When Lu2Rh3Ge [R-3m, No. 166] is calculated with PBEsol, the average DOS within approximately ±0.2 eV of the Fermi level is 0.567 states/eV per atom, the modulus of rigidity (Hill average) is 65.92 GPa, the Hill-averaged Young's modulus is 174.3 GPa, the elastic modulus C11 is 274.6 GPa, the elastic modulus C12 is 85.05 GPa and the elastic modulus C13 is 114.2 GPa. When TiTe3 [P21/m] (at 2 GPa) is calculated with rVV10, the average DOS within approximately ±0.2 eV of the Fermi level is 0.398 states/eV per atom. When LaPd2As2 [I4/mmm, No. 139] is calculated with WC, the average DOS within approximately ±0.2 eV of the Fermi level is 0.336 states/eV per atom. When ZrNb2N [P4/nmm] is calculated with TM (remark: doubtful: the average over energy may be far from the value at the Fermi level itself, and can even change the other way), the average DOS within approximately ±0.2 eV of the Fermi level is 0.737 states/eV per atom. When TiZrSnC [P63mc] (on the lattice of ScZrSnC) is calculated with HSE06, the average DOS within approximately ±0.2 eV of the Fermi level is 0.392 states/eV per atom. When Zr2TaC2 [C2/c, No. 15] (same cell size and shape as Ti2TaC2) is calculated with PBEsol, the average DOS within approximately ±0.2 eV of the Fermi level is 0.424 states/eV per atom. When CaPt3B [P-6m2, No. 187] is calculated with PBEsol, the average DOS within approximately ±0.2 eV of the Fermi level is 0.147 states/eV per atom, the modulus of rigidity (Hill average) is 64.45 GPa, the Hill-averaged Young's modulus is 173.2 GPa, the elastic modulus C11 is 374.4 GPa, the elastic modulus C12 is 139.5 GPa and the elastic modulus C13 is 92.84 GPa. When In3Au4Sn [Im-3m, No. 229] is calculated with PBEsol, the average DOS within approximately ±0.2 eV of the Fermi level is 0.385 states/eV per atom, the elastic modulus C11 is 79.76 GPa, the elastic modulus C12 is 90.37 GPa and the elastic modulus C44 is -8.76 GPa. When Fe3Pt (Pm-3m) is measured, the ordered moment is 2.7 μB (for Fe). When L12 Fe3Pt [Pm-3m, No. 221] is calculated with r²SCAN+SOC, the average DOS within approximately ±0.2 eV of the Fermi level is 0.968 states/eV per atom, the largest local magnetic moment (spin contribution) is 3.058 μ_B and the max. abs. orbital moment on a single atom is 0.086 μ_B. We ran SCAN+rVV10 on Mg6Al2N [Fm-3m, No. 225] (same cell size and shape as Mg6Ga2N) and found that its average DOS within approximately ±0.2 eV of the Fermi level is 0.421 states/eV per atom. When L12 Ni3Ge (-0.8% axial strain in the [111] direction) is calculated with LDA, the average DOS within approximately ±0.2 eV of the Fermi level is 0.556 states/eV per atom, the ⟨v_F⟩ is 1.479 10⁵ m/s, the elastic strain energy is 0.736 meV/atom and the axial stress under uniaxial loading (tensile positive) is -2.624 GPa. We ran rMS-RPBEl on Ba3La [Fm-3m, No. 225] and found that its average DOS within approximately ±0.2 eV of the Fermi level is 1.167 states/eV per atom and its ⟨v_F⟩ is 3.015 10⁵ m/s. When ScSe [P63/mmc, No. 194] is calculated with r2SCAN, the average DOS within approximately ±0.2 eV of the Fermi level is 0.593 states/eV per atom, the ⟨v_F⟩ is 4.034 10⁵ m/s, the modulus of rigidity (Hill average) is 52.75 GPa, the Hill-averaged Young's modulus is 131.6 GPa, the elastic modulus C11 is 134.2 GPa and the elastic modulus C12 is 41.69 GPa. We ran LDA on L12 CrPd3 [Pm-3m, No. 221] (+2.25% shear deformation between [110] and [001]) (remark: not the ground state) and found that its average DOS within approximately ±0.2 eV of the Fermi level is 1.405 states/eV per atom, its ⟨v_F⟩ is 2.447 10⁵ m/s, its near-E_F spin polarization is 60.40 % and its largest local magnetic moment (spin contribution) is 2.557 μ_B. We ran PBEsol on CoGe2 [I4/mcm, No. 140] and found that its average DOS within approximately ±0.2 eV of the Fermi level is 0.423 states/eV per atom, its free-carrier plasma energy averaged over all directions is 4.815 eV, its in-plane Drude plasma frequency is 5.174 eV, its Drude plasma energy ħω_p along the c axis is 4.002 eV, its directionally averaged resistivity–mean free path product is 12.47 10⁻¹⁶ Ω m² and its bulk resistivity × MFP, basal plane is 11.14 10⁻¹⁶ Ω m². We ran r2SCAN on PdAu2AgIn [P3m1, No. 156] (same cell size and shape as CoAu2AgIn) and found that its average DOS within approximately ±0.2 eV of the Fermi level is 0.322 states/eV per atom. We ran TPSS on Hf3IrAl3Si2 [P-62m] and found that its average DOS within approximately ±0.2 eV of the Fermi level is 0.574 states/eV per atom. We ran optB86b-vdW on TaNi5 [C2/m, No. 12] and found that its average DOS within approximately ±0.2 eV of the Fermi level is 0.789 states/eV per atom. We ran r2SCAN on ZrMoN [P4/nmm] (+1% uniaxial strain along [110]) and found that its average DOS within approximately ±0.2 eV of the Fermi level is 0.398 states/eV per atom, its free-carrier plasma energy averaged over all directions is 5.015 eV, its directionally averaged resistivity–mean free path product is 12.44 10⁻¹⁶ Ω m², its elastic strain energy is 1.607 meV/atom and its axial stress under uniaxial loading (tensile positive) is 4.014 GPa. When MgCu4Al [F-43m, No. 216] is calculated with PBEsol, the average DOS within approximately ±0.2 eV of the Fermi level is 0.462 states/eV per atom. When PdPtNi2 [P4/mmm, No. 123] is calculated with r2SCAN, the average DOS within approximately ±0.2 eV of the Fermi level is 1.163 states/eV per atom, the ⟨v_F⟩ is 3.255 10⁵ m/s, the near-E_F spin polarization is -69.29 % and the largest local magnetic moment (spin contribution) is 0.956 μ_B. We ran HSE06 on AlNb2W3 [P4/mmm, No. 123] and found that its average DOS within approximately ±0.2 eV of the Fermi level is 0.530 states/eV per atom, its modulus of rigidity (Hill average) is 92.31 GPa, its Hill-averaged Young's modulus is 244.8 GPa, its elastic modulus C11 is 355.0 GPa, its elastic modulus C12 is 187.0 GPa and its elastic modulus C13 is 148.4 GPa. We ran optB86b-vdW on TiIrAl [P-62m, No. 189] and found that its average DOS within approximately ±0.2 eV of the Fermi level is 0.404 states/eV per atom. We ran HSE06 on LaIr2B2C [I4/mmm, No. 139] and found that its average DOS within approximately ±0.2 eV of the Fermi level is 0.313 states/eV per atom.